tetragonal InAuSb2 (P-4m2) was studied in SevenNet-l3i5 (machine-learned potential), where its V/N equals 33.6 Å3/atom.
Within LDA, trigonal InGaAlP3 (P3m1) is found to have a compression modulus of 82 GPa.
tetragonal BaPt2S3 (P4_12_12) (-0.8% isotropic strain within the (001) plane) was studied in HSE06@PBE, where its theoretical energy gap equals 1.96 eV.
Within HSE06@PBE, NaCaBr3 (Pm-3m) is found to have a theoretical energy gap of 4.14 eV.
An ultrathin sheet of ordered SnS1.5Se0.5 was studied in rVV10 (remark: doubtful), where its conduction band minimum below the vacuum level equals 5.64 eV.
tetragonal PbCdS2 (I4/mcm) was studied in PET-OMat-S (machine-learned potential), where its ΔHf equals -0.43 eV atom⁻¹.
Within PBE, cubic TaGe (F-43m) is found to have a V/N of 25.0 Å3/atom.
monoclinic ZrO2 (C2/m) was studied in rigid-ion Morse (force field), where its compression modulus equals 207 GPa. In the lab, ZrO2 (P21/c) shows a bulk modulus of 159 GPa (powder, 298 K, synchrotron X-ray diffraction under hydrostatic pressure).
tetragonal La2FeAlO6 (P4/mmm) (at 10 GPa) was studied in PBE, where its magnetic moment per atom equals 0.25 μB/atom.
CaSrTi2O6 (Pmm2) was studied in PBE, where its V/N equals 12.3 Å3/atom.
ZB InP was studied in r2SCAN+rVV10, where its hole effective mass (harmonic mean over directions) equals 0.171 m₀. Experiment gives it a hole mass of 0.56 m_e (300 K).
Within LDA, trigonal ordered In0.5Ga0.5S (P3m1) is found to have an electron band mass of 0.16 m₀.
Within PET-MAD-S 1.6 (machine-learned potential), hexagonal NaSr2AsI2 (P-6m2) is found to have a polycrystalline shear modulus in the Voigt-Reuss-Hill approximation of 9.46 GPa, a modulus of elasticity (Hill average) of 25.28 GPa, an elastic tensor component C11 of 44.71 GPa, an elastic tensor component C12 of 21.41 GPa, an elastic tensor component C13 of 10.47 GPa and an elastic tensor component C33 of 56.35 GPa.
Within PBEsol, monoclinic Cu3In2AlO6 (C2/m) (-1% uniaxial strain parallel to [100]) is found to have an a-axis lattice constant of 11.46 angstrom, a b-axis length of 3.147 angstrom, a c-axis length of 9.465 angstrom, a ρ_calc of 6.061 g/cc, a mean nearest-neighbour distance of 1.886 angstrom and a distance from oxygen to the closest atom in its first coordination shell of 1.799 angstrom.
Within PBE, hexagonal Y2O2S is found to have a V/N of 16.6 Å3/atom.
perite (PbBiO2Cl) (-2% isotropic strain within the (100) plane) was studied in PET-OMat-S+D3(BJ) (machine-learned potential), where its strain energy Es equals 5.919 meV/atom and its direction-averaged in-plane stress σip (positive for tension) equals -2.509 GPa.
SnBiSbS4 (R3m) was studied in rVV10, where its ρ_calc equals 5.294 g/cc, its mean nearest-neighbour distance equals 2.817 angstrom, its a-axis lattice constant equals 4.064 angstrom, its c-axis length equals 38.01 angstrom and its mean first-shell distance at the S site equals 2.888 angstrom.
GeSiO4 (Cmmm) (+2% uniaxial strain along [001], other dimensions held) was studied in PET-OMat-S (machine-learned potential) (remark: without LO-TO splitting), where its top zone-centre optical mode equals 817 cm⁻¹.
orthorhombic Mo2CrN3 (Cmc2_1) was studied in LDA, where its density of states within about 0.4 eV of the Fermi energy equals 0.623 states/eV per atom.
quartz (SiO2) (P3_221) (+2% isotropic strain within the (0001) plane) was studied in r2SCAN+D3(BJ)-ATM (remark: without LO-TO splitting), where its top zone-centre optical mode equals 1164 cm⁻¹. In the lab, unstrained SiO2 (P3221) shows a highest zone-centre phonon of 1157 cm⁻¹ (1.5 K, infrared reflectivity fit).
tetragonal RuCoAl2 (I4/mmm) (+2% uniaxial strain parallel to [100]) was studied in PW91 (remark: doubtful), where its density of states within about 0.2 eV of the Fermi energy equals 0.540 states/eV per atom.
monoclinic HfSn2TiO8 (C2/m) was studied in PBEsol, where its ρ_calc equals 6.945 g/cc, its mean nearest-neighbour distance equals 2.004 angstrom, its a-axis lattice constant equals 9.486 angstrom, its b-axis length equals 6.262 angstrom, its c-axis length equals 4.764 angstrom and its ∠(a, c) of the conventional cell equals 90.28 °.
cubic CoSe2 (Pa-3) was studied in PBEsol, where its magnetic moment per atom equals 0.01 μB/atom.
Within PBE, Li2SbNbO6 (R-3) (-0.75% uniaxial strain along [0001]) is found to have a strain energy Es of 0.306 meV/atom and a uniaxial stress (tension positive) of -1.151 GPa.